DFT results

According to r2SCAN meta-GGA, Rh3Mn7 [#38] has a largest atomic moment of 3.86 μB, a magnetisation of 0.35 T, a size of the spin polarisation at Fermi level of 10 % and a lead of parallel spins over the best other order of -291 meV per magnetic atom.

According to DFT (PBE), Ti3Sc7Ge2Si8 [#6] has a formation energy of -0.79 eV per atom.

According to r2SCAN+U, FeKF3 [#140] has a formation energy of -2.79 eV per atom.

At the r2SCAN+rVV10 level, TiTl2Br6 [#128] shows a volume of 29.7 Å³ per atom.

At the DD-r2SCANH level, BeCN2 [#119] shows a computed band gap of 6.27 eV.

According to DFT (PBE), Ru4ReNb5 [#166] has a formation energy of -0.21 eV per atom.

Experimentally, B2O3 (amorphous) has an optical gap of 7.2 eV. According to an optimally tuned hybrid, beta-B2O3 [Cmc21] has a computed band gap of 12.68 eV.

According to r2SCAN+rVV10, NiC2N4H2 [Pnnm] has a spin polarisation of a current along its best direction of 0.0 %, a largest altermagnetic splitting of 0.00 eV, a mean altermagnetic splitting of 0.000 eV and a lead of the best altermagnetic order over the best other of -6.2 meV per magnetic atom.

At the r2SCAN meta-GGA level, trirutile MgBi2O6 shows an electronic permittivity by r2SCAN of 6.02.

According to r2SCAN+rVV10, Bi2O5Se [#9] (gap: HSE06, wavelength: 589, thickness: 500) has a computed Kane energy of the transition across the least direct gap of 0.54 eV.

According to DFT-LDA, Al4ThC4 [#87] has a density of 5.91 g/cm³ and a states at Fermi level of 0.083 per eV per atom.

At the r2SCAN meta-GGA level, Au2Rb4Te [#139] shows a formation energy of -0.67 eV per atom.

At the r2SCAN meta-GGA level, BaHfF6 [P42/mcm] shows a magnetic moment of 0.00 μB per atom.

According to r2SCAN+rVV10, Fr2LiIrC6N6 [#225] has a shear modulus of 8 GPa and a Young's modulus of 23 GPa.

Experiment gives TaCuRb2Se4 (Fddd) a volume of 31.01 Å³/atom (diffraction). At the r2SCAN+rVV10 level, TaCuRb2Se4 [#22] shows a volume of 30.2 Å³ per atom.

According to r2SCAN meta-GGA, Ni2ZnGa2Bi [R-3m] (no spin) has a volume of 17.5 Å³ per atom.

At the r2SCAN meta-GGA level, GdSb2O4I [#123] shows a largest atomic moment of 6.88 μB, a magnetisation of 0.00 T and a lead of parallel spins over the best other order of -1 meV per magnetic atom.

At the DFT (PBE) level, W3Zr4 [#191] shows a volume of 19.9 Å³ per atom.

At the PET-OMat level, VMn4O5 [#12] (temperature: 1200) shows a mean linear thermal expansion from 300 K to 1200 K in dynamics under a universal potential of 17.8 10⁻⁶/K and a largest less least expansion among the cell's axes, from 300 K to 1200 K, in dynamics under a universal potential of 1.5 10⁻⁶/K.

According to r2SCAN meta-GGA, MnAs8Te [Cmc21] has a volume of 25.6 Å³ per atom.

At the r2SCAN meta-GGA level, Pu3Si [#221] shows a density of 13.27 g/cm³, an energy above competing phases of -90 meV/atom, a cohesive energy of 4.08 eV/atom and a states at Fermi level of 1.74 per eV per atom.

According to HSE06 hybrid DFT, CaSr2Br6 [#148] has a computed band gap of 5.59 eV.

At the DFT (PBE) level, KCs3SiS4 [#160] shows a formation energy of -1.10 eV per atom.

According to r2SCANh, CaLiP [#62] has a computed band gap of 2.36 eV.